Calculated properties

InZn13 in Fm-3c, no. 226 was studied in DFT-r2SCAN, where its absorptive part of the interband relative permittivity at 0.5 eV equals 62, its absorptive part of the interband relative permittivity at 0.75 eV equals 57, its absorptive part of the interband relative permittivity at 1 eV equals 86, its absorptive part of the interband relative permittivity at 1.25 eV equals 89, its absorptive part of the interband relative permittivity at 1.5 eV equals 104 and its absorptive part of the interband relative permittivity at 2 eV equals 44.
Au2TeS in Cm, no. 8 was studied in r2SCAN+rVV10, where its sulfur 3p occupation number per atom equals 4.6 and its centre of gravity of the occupied S 3p states with respect to the Fermi energy equals -3.56 eV.
Within DFT-r2SCAN, SnIr5Y2Si2 in P4/mbm, no. 127 is found to have a 450 nm reflectance of 41 %, a 550 nm reflectance of 50 %, a 633 nm reflectance of 57 % and a 650 nm reflectance of 58 %.
Hf2FeAg in P4/mmm was studied in DFT-r2SCAN, where its interband ε2 averaged over 800–2500 nm equals 33.
OsKRbF6 in P312, no. 149 was studied in r2SCAN shifted to the HSE06 gap, where its computed absorption onset relative to the band gap equals 4.46 eV, its direct-transition absorption onset at α = 10 × 10⁴ cm⁻¹ equals 7.06 eV, its coefficient of direct absorption for 589 nm light equals 0.00 per μm and its photovoltaic efficiency limit of a 0.5 μm film from direct optical transitions equals 1.1 %.
CrPtSbO6 in P4_2nm, no. 102 was studied in r2SCAN+U, where its max. atomic-sphere spin moment ms equals 2.41 μB and its stabilization energy of the best altermagnetic state over the best competing magnetic state equals -2.6 meV per magnetic atom.
Within r2SCAN+rVV10, SrAu2GeSe2S2 in C2 is found to have a bulk modulus B0 of 33 GPa.
Al2NiFe in P4/mmm, no. 123 was studied in DFT-r2SCAN, where its plasma energy equals 2.39 eV, its rms electron group velocity at EF equals 2.60 ×10⁵ m/s, its bulk resistivity × electron mean free path equals 24.9 ×10⁻¹⁶ Ω m², its smallest intraband plasma frequency equals 2.38 eV, its maximum Drude plasma frequency equals 2.39 eV and its ρλ product along the best axis equals 24.5 ×10⁻¹⁶ Ω m².
Cd3OsSc4 in P4/mmm, no. 123 was studied in DFT-r2SCAN, where its density of states at the Fermi energy equals 0.69 per eV per atom.
Within DFT-r2SCAN, Ni3YB in Imma, no. 74 is found to have an yttrium 4d occupation number per atom of 2.1, a centre of gravity of the occupied Y 4d states with respect to the Fermi energy of -2.45 eV, a nickel 3d occupation number per atom of 8.8, a centre of gravity of the occupied Ni 3d states with respect to the Fermi energy of -2.14 eV, a boron 2p occupation number per atom of 2.8 and a centre of gravity of the occupied B 2p states with respect to the Fermi energy of -4.20 eV.
PtNb6C4 in Cmcm, no. 63 was studied in DFT-r2SCAN, where its DOS(EF) (with SOC) equals 0.42 per eV per atom and its cohesive energy including spin-orbit coupling equals 7.37 eV per atom.
Within r2SCAN shifted to the HSE06 gap, Be2Li2RbF7 in P2_1/c, no. 14 is found to have a refractive index in the long-wavelength limit of 1.35, an electronic contribution to the dielectric constant of 1.82, a refractive index at 589 nm of 1.35, a long-wavelength Δn of 0.001, a Δn at 589 nm of 0.001 and a νd of 130.
Within r2SCAN+U+rVV10, Pt2NiF11 in Ibam, no. 72 is found to have a magnetic moment of 0.2 μ_B/atom.
Within DFT-r2SCAN, SnIr2La2 in C2/c, no. 15 is found to have a resistivity–mean free path product along the worst axis of 42.8 ×10⁻¹⁶ Ω m².
BiEr2Li3S6 in C2/m, no. 12 was studied in DFT-r2SCAN, where its electron effective mass for density of states calculations equals 1.1 m0, its 300 K effective density of conduction-band states NC equals 2.7e+19 cm^-3, its energy offset of the second conduction band from the first equals 0.27 eV, its hole effective mass mp* equals 1.0 m0, its mdh* equals 3.0 m0 and its effective DOS Nv (T = 300 K) equals 1.3e+20 cm^-3.
Within DFT-r2SCAN, tetragonal WCaSr2O6 is found to have a mean atomic volume of 14 Å³ per atom. Experimentally, WCaSr2O6 (P21/c) has a volume of 13.84 Å³/atom (293 K, diffraction).
Au6TiHf in C2/m, no. 12 was studied in DFT-r2SCAN, where its hafnium electric field gradient (Vzz) equals 9.45 ×10²¹ V/m², its Hf-site field-gradient asymmetry parameter equals 0.04, its Hf quadrupolar coupling constant CQ (absolute value) equals 770 MHz, its position of the highest-frequency peak in the hafnium NQR spectrum equals 165 MHz, its titanium electric field gradient (Vzz) equals 4.11 ×10²¹ V/m² and its Ti-site field-gradient asymmetry parameter equals 0.06.
Within DFT-r2SCAN, LaPdAgSn2 in P4/nmm is found to have a density of states at the Fermi energy of 0.36 per eV per atom.
Within DFT-r2SCAN, Co2ZrHfSb2 in Pm, no. 6 is found to have a slope of Eg versus pressure of 5.0 meV/GPa, a computed volumetric deformation potential of the energy gap of -0.74 eV, a computed volume deformation potential of the minimum direct band gap of -0.88 eV and a modulus of hydrostatic compression of 149 GPa.
Within DFT-r2SCAN, Ag3EuP2S8 in C2/c, no. 15 is found to have a density of states at the Fermi energy of 0.54 per eV per atom.
Within r2SCAN+rVV10, Pd2TaTe3 in P2_1/m, no. 11 is found to have a C44 of 37.0 GPa, a C55 of 21.4 GPa, a C66 of 20.4 GPa, a C15 of 6.7 GPa, a C25 of 9.9 GPa and a C35 of 23.8 GPa.
Within DFT-r2SCAN, PdRhSb in P4/nmm, no. 129 is found to have an antimony electric field gradient (Vzz) of -12.5 ×10²¹ V/m², a Sb-site field-gradient asymmetry parameter of 0.00, a Sb quadrupolar coupling constant CQ (absolute value) of 164 MHz and a position of the highest-frequency peak in the antimony NQR spectrum of 49.3 MHz.
K4Na2TeO6 in P21/c was studied in DFT-r2SCAN, where its B/G equals 1.97, its longitudinal sound velocity equals 5.10 km/s, its transverse wave speed cT equals 2.81 km/s, its mean sound speed equals 3.13 km/s, its characteristic Debye temperature Θ equals 375 K and its glass limit of κ_lat equals 0.96 W/mK.
Mn3BrCl7 in P3m1 was studied in r2SCAN+U+rVV10, where its plasma energy equals 0.83 eV, its rms electron group velocity at EF equals 1.00 ×10⁵ m/s, its bulk resistivity × electron mean free path equals 76.8 ×10⁻¹⁶ Ω m², its smallest intraband plasma frequency equals 0.23 eV, its maximum Drude plasma frequency equals 1.00 eV and its ρλ product along the best axis equals 53.2 ×10⁻¹⁶ Ω m².